Simulation summary

Cd1 Fe6 Si1 in R-3m was studied in DFT (LDA), where its largest single-site spin moment (m_max) equals 2.445 Bohr magnetons.
Within evGW0@PBEsol, Cu3AuS2 in R32 (+3% uniaxial strain along [0001]) (remark: doubtful: the step to a band edge, which was taken from another method's bands, may not hold here) is found to have a computed E_g of 1.7 eV.
As measured, unstrained MoGe2 (Pnma) has a volume of 15.65 Å³/atom (diffraction). MoGe2 in P6222 (-0.75% biaxial strain in the (0001) plane) was studied in DFT (PBEsol), where its mean atomic volume equals 15 A^3/atom.
Within DFT (PBEsol), La3 Si2 Zn4 in P-62m (remark: without LO-TO splitting) is found to have a highest Γ-point phonon frequency of 290 cm-1.
Within DFT (r2SCAN), Zr5Ti3Co2Ag6 in I4mm (at 2.5 GPa) (remark: doubtful) is found to have a mean atomic volume of 18 A^3/atom.
ordered Cd0.4Zn0.6Te in I-4m2 was studied in Stillinger-Weber (force field), where its elastic tensor component C44 equals 21.52 GPa, its Poisson's ratio (Voigt–Reuss–Hill average) equals 0.318, its v_L (polycrystal) equals 3.613 km/s, its transverse acoustic velocity v_T in polycrystalline form equals 1.866 km/s and its elastic Debye temperature θ_D equals 199.0 K.
Within hybrid DFT (HSE06), Ba2Sr2Se3Te in Pmmm is found to have a mean atomic volume of 36 A^3/atom.
CaCoSb2 in P4/nmm (at 4 GPa) was studied in DFT (PBEsol), where its volume strain ε_V equals -6.163 %.
When MgS (Fm-3m) is measured, the formation enthalpy is -348 kJ/mol, or -1.8 eV/atom (niningerite, 298.15 K). Within MS1, rock-salt MgS in Fm-3m is found to have an E_f of -1.6 eV per atom.
Within DFT (r2SCAN), Pt2 Ru1 Si5 Ti1 in P3m1 (+1.5% uniaxial strain along [0001]) is found to have a unit-cell edge length a of 3.983 Å, a c-axis lattice parameter of 10.46 Å, a ρ of 7.849 g/cm³, an average nearest-neighbor distance of 2.466 Å, a shortest Pt–neighbor distance in the first coordination shell of 2.481 Å and a longest Pt bond length in the first coordination shell of 2.635 Å.
Within DFT (r2SCAN), Cu4 Pt3 Ta3 in P3m1 is found to have an E_f of 0.0 eV per atom.
La5Sn2O12 in C2/m was studied in HISS, where its mean atomic volume equals 16 A^3/atom.
Within WC, Na1 O6 Sc1 Sn2 in R3 (remark: doubtful) is found to have a harmonic mean of the directional hole effective masses of 3.342 m₀.
Ag1 Au9 In2 in I4/mmm (I4/mmm order with 56% unlike pairs) was studied in DFT (r2SCAN), where its average DOS within approximately ±0.4 eV of the Fermi level equals 0.309 states/eV per atom and its E − E(P4/mmm ordering) equals -2.675 meV/atom.
Within DFT (LDA), C16H10ZnN4S4 in C2 (+2% biaxial strain in the (010) plane) is found to have a computed E_g of 2.6 eV.
H1 In1 Na1 P1 in P6_3mc was studied in r2SCAN-L (remark: doubtful: it includes the strain energy of another functional's geometry), where its E_f equals -0.3 eV per atom.